Calculated properties

K$_2$CuVSe$_4$ (Fddd) / r²SCAN+rVV10 / electron effective mass along a: 1.5 mₑ / electron effective mass along b: 2.2 mₑ / effective electron mass in the c direction: 13 mₑ
Tl$_2$SrUS$_4$ (P2/m) / r²SCAN+rVV10 / U–S nearest-neighbor distance: 2.66 angstrom / Sr–S nearest-neighbor distance: 2.94 angstrom / Tl–S nearest-neighbor distance: 3.15 angstrom
LaCu$_6$Al$_5$ (Fddd) / r²SCAN / reflectance at 450 nm: 61 % / reflectance at 550 nm: 61 % / reflectance at 633 nm: 61 % / reflectance at 650 nm: 61 %
Ba$_5$Gd$_8$Co$_4$O$_{21}$ (I4/m) / HSE / theoretical E$_g$: 3.64 eV
RaIrF$_6$ (R$\bar{3}$) / r²SCAN / effective mass of conduction electrons within the a–b plane: 49 mₑ / effective electron mass in the c direction: 35 mₑ
Rb$_2$Hg$_2$Bi (Immm) / r²SCAN+rVV10 / CIELAB lightness L*: 75 / a* coordinate in CIELAB color space: -3 / b* value: 8 / chroma in the CIE L*a*b* colour space: 9
La$_5$IrIn$_2$ (Pbam) / r²SCAN / average La Bader charge: 1.15 e / average Ir Bader charge: -2.26 e / average In Bader charge: -1.75 e
LaPS4 (P21/c) / r²SCAN+rVV10 / formation enthalpy: -1.28 eV atom⁻¹
ErOs$_2$Si$_2$ (I4/mmm) / r²SCAN / Er 5d electron count per atom (filled states): 2.0 / centre of gravity of the occupied Er 5d states with respect to the Fermi energy: -2.98 eV / Os 5d electron count per atom (filled states): 7.3 / centre of gravity of the occupied Os 5d states with respect to the Fermi energy: -2.72 eV / Si 3p electron count per atom (filled states): 2.8 / centre of gravity of the occupied Si 3p states with respect to the Fermi energy: -4.07 eV
Ag3Zn2 (C2/c) / r²SCAN / closest Zn–Zn contact distance: 2.72 angstrom / Ag–Zn nearest-neighbor distance: 2.73 angstrom
Rb$_3$KCu$_2$F$_9$ (P$\bar{3}$m1) / r²SCAN / energy above the convex hull: 29 meV/atom / cohesive energy: 3.74 eV atom⁻¹ / mass per unit volume: 4.24 g/cc
Y$_4$Al$_5$Si$_6$ (Cmc2$_1$) / r²SCAN / Al–Si nearest-neighbor distance: 2.41 angstrom / closest Si–Si contact distance: 2.51 angstrom / Y–Si nearest-neighbor distance: 2.90 angstrom / Y–Al nearest-neighbor distance: 2.99 angstrom
BiMnSn2Te5 (P21) / r²SCAN+rVV10 / size of the spin moment per manganese atom with spin-orbit interaction included: 3.92 Bohr magnetons
(CH$_3$NH$_3$)$_2$NaRuCl$_6$ (C2/m) / r²SCAN+rVV10 shifted to the HSE06 gap / n$_∞$: 1.75 / ion-clamped dielectric constant: 3.06 / n(589 nm): 1.81 / Δn (long-wavelength limit): 0.040 / birefringence value (Δn) at λ = 589 nm: 0.057 / direct absorption onset at α = 1 μm⁻¹: 2.24 eV
InGa$_2$F$_9$ (P321) / r²SCAN / Ga–F nearest-neighbor distance: 1.89 angstrom / In–F nearest-neighbor distance: 2.08 angstrom
CsCeHgBr6 (No. 149) / r²SCAN+rVV10 shifted to the HSE06 gap / ordinary-ray index of refraction at a wavelength of 589 nm: 1.75 / index of refraction along c at a wavelength of 589 nm: 1.73
Pt (R$\bar{3}$m) / r²SCAN / formation enthalpy: 0.04 eV atom⁻¹
NaNpGeO$_5$ (C2/c) / r²SCAN+U / average Na Bader charge: 0.91 e / average Np Bader charge: 2.79 e / average Ge Bader charge: 2.46 e / average O Bader charge: -1.23 e
HfZrSbP (P63mc) / r²SCAN (remark: metallic, and in good metals electrons carry most of the heat) / ratio of bulk modulus to shear modulus: 1.68 / longitudinal speed of sound: 5.16 km s⁻¹ / shear-wave speed c$_s$: 2.97 km s⁻¹ / average elastic wave velocity v$_m$: 3.30 km s⁻¹ / Θ$_D$: 357 K / amorphous limit of the lattice thermal conductivity: 0.81 W/mK
Y4In2O (P21/m) / r²SCAN / theoretical E$_g$: 0.00 eV
UOS (P4/nmm) / r²SCAN / real part of the relative permittivity at 633 nm: 8.5 / dielectric loss factor ε″ at 633 nm wavelength: 3.5
HgCo(SeCN)4 (I-4) / r²SCAN / mean atomic volume: 22.1 Å³/atom [measured: volume = 21.00 Å³/atom (213 K, diffraction)]
KGaH2 (Pnma) / r²SCAN with spin–orbit coupling / r2SCAN+SOC band gap: 1.97 eV
Nb12In3Ga (Pmmm) / r²SCAN / mean atomic volume: 18.3 Å³/atom
Ba2HfSe4 (I4/mmm) / r²SCAN+rVV10 / effective mass of conduction electrons within the a–b plane: 0.17 mₑ
Y$_3$Te$_2$S$_2$ (C2/m) / r²SCAN+rVV10 / Y–S nearest-neighbor distance: 2.78 angstrom / Y–Te nearest-neighbor distance: 2.99 angstrom
Fe2AuAl3 (P4/mmm) / r²SCAN / ε″ (interband, 3 eV): 14 / ε″ (interband, 5 eV): 11
KNaMgH$_4$ (Cmcm) / r²SCAN / energy above the convex hull: 37 meV/atom / cohesive energy: 2.16 eV atom⁻¹ / mass per unit volume: 1.54 g/cc
SrAu$_5$Ga (I$\bar{4}$m2) / r²SCAN / zz component of the Sr electric-field-gradient tensor in its principal axis system: -1.51 ×10²¹ V/m² / η$_Q$(Sr): 0.00 / Sr quadrupolar coupling constant C$_Q$ (absolute value): 11.2 MHz / highest zero-field quadrupole resonance frequency of the Sr nuclei: 1.86 MHz / zz component of the Ga electric-field-gradient tensor in its principal axis system: -4.10 ×10²¹ V/m² / η$_Q$(Ga): 0.00
RuPd (P4/nmm) / r²SCAN / real part of the relative permittivity at 633 nm: -31 / dielectric loss factor ε″ at 633 nm wavelength: 39
NaLiTiS$_3$ (P2$_1$/m) / r²SCAN / Ti 3d electron count per atom (filled states): 2.6 / S 3p electron count per atom (filled states): 4.9 / centre of gravity of the occupied S 3p states with respect to the top of the valence band: -2.23 eV
C$_9$H$_3$BCl$_4$F$_2$N$_2$ (P$\bar{1}$) / r²SCAN+rVV10 / average C Bader charge: 0.28 e / average H Bader charge: 0.15 e / average B Bader charge: 2.43 e / average N Bader charge: -1.50 e / average Cl Bader charge: -0.17 e / average F Bader charge: -0.86 e